Computed values

Calculations on ordered Ge0.5Si2.5N4 [F-43m] (uniaxial ε_[111] = +1.6%, ε_⊥ = 0) with PBEsol+D3 yield a computed band-gap energy of 3.23 eV.
Calculations on Mg4TeSe3 [P63mc] with PBEsol yield a CBM effective mass of 0.18 mₑ.
Calculations on Ni2SbSn [P-6m2] (-1.2% equibiaxial strain in (0001)) with AM05 yield a volume per atom of 16.4 Å³ per atom.
With HSE06, we obtain for FeGeRuZr [F-43m] (remark: without LO-TO splitting) a highest optical phonon frequency at Γ of 258 cm⁻¹.
Calculations on PtTi2V [P4/mmm] (at the lattice parameters of Hf2VPt) with r2SCAN yield a mean nearest-neighbor separation of 2.834 Å and an average Ti-site bond length (14 nearest neighbors) of 3.031 Å.
Calculations on Al2GaInP2Sb2 [Pm] with r²SCAN+D3(BJ)+SOC yield an orientationally averaged effective hole mass (harmonic average) of 0.234 mₑ.
Calculations on BaBiClO2 [Cmcm] with r2SCAN yield a softest optical mode frequency at q = 0 (negative if unstable) of 78.28 cm⁻¹, an orientation-averaged phonon thermal conductivity at room temperature of 3.609 W m-1 K-1 and a κ_l,avg (300 K, no isotope scattering) of 3.621 W m-1 K-1.
With PBEsol, we obtain for Ni6SnTa [P4/mmm] (at the lattice parameters of TaPt6Sn) a DOS near E_F (about ±0.2 eV) of 0.733 states/eV per atom.
Calculations on I4InNaRb2 [P2/m] with r2SCAN yield a volume per atom of 44.4 Å³ per atom.
With r2SCAN, we obtain for InCdVBr6 [P312] (on the lattice of InMnVBr6) a computed band-gap energy of 0.00 eV.
With HSE06, we obtain for Li2SSe2Si [Imm2] (at the lattice parameters of Li2GeSSe2) (remark: without LO-TO splitting) a highest optical phonon frequency at Γ of 492 cm⁻¹.
With mBEEF, we obtain for CuF6LiSr [P312] a CBM effective mass of 4.99 mₑ.
With PET-MAD-S 1.6 (machine-learned potential), we obtain for AsCdP [I212121] a volume per atom of 24.1 Å³ per atom.
With GAM, we obtain for BrCs2F5KMo [I4mm] a computed band-gap energy of 1.94 eV.
Calculations on NNbO2Sr [I4cm] (under uniaxial strain of +0.5% in the [110] direction) with r2SCAN (remark: without LO-TO splitting) yield a highest optical phonon frequency at Γ of 928 cm⁻¹.
With HSE06, we obtain for Ca2H4Pd [I4/mmm] a computed E_g (direct) of 1.256 eV, an orientationally averaged effective hole mass (harmonic average) of 0.723 mₑ, a Hill-averaged shear modulus G_H of 28.72 GPa, an aggregate Young's modulus Y (VRH) of 71.77 GPa, a C11 of 102.9 GPa and a C12 of 13.79 GPa.
Calculations on CaGa3Mg [I-4m2] (at the lattice parameters of CaZnGa3) with HSE06 yield a computed band-gap energy of 0.00 eV.
With PBEsol, we obtain for CoRhSi4 [I422] a DOS near E_F (about ±0.4 eV) of 0.344 states/eV per atom, a highest Γ-point phonon frequency of the simulation cell of 428.0 cm⁻¹ and an E_mix (ref. CoSi2 and RhSi2, both I4/mcm) of 39.83 meV per atom.
Calculations on CuIn4Ir [P4/mmm] with HSE06 yield a heat of formation of -0.17 eV/atom.
Calculations on B1 calcia (+1% equibiaxial strain in (110)) with PBEsol0 yield a volume per atom of 13.7 Å³ per atom. In the lab, unstrained CaO (Fm-3m) shows a volume of 13.92 Å³/atom (298 K, diffraction).
Calculations on ScAsO4 (scandium orthoarsenate) [P2/c] with PBEsol (remark: without LO-TO splitting) yield a highest optical phonon frequency at Γ of 780 cm⁻¹.
With PET-OMat-S (machine-learned potential), we obtain for Co2TaSi2 [I4/mmm] a volume per atom of 12.8 Å³ per atom.
With r2SCAN, we obtain for Ga2InLaPd [F222] a DOS near E_F (about ±0.4 eV) of 0.441 states/eV per atom.
With r2SCAN, we obtain for LaYTl2Te2S2 [P2/m] an orientationally averaged effective hole mass (harmonic average) of 0.263 mₑ and a highest Γ-point phonon frequency of the simulation cell of 223.2 cm⁻¹.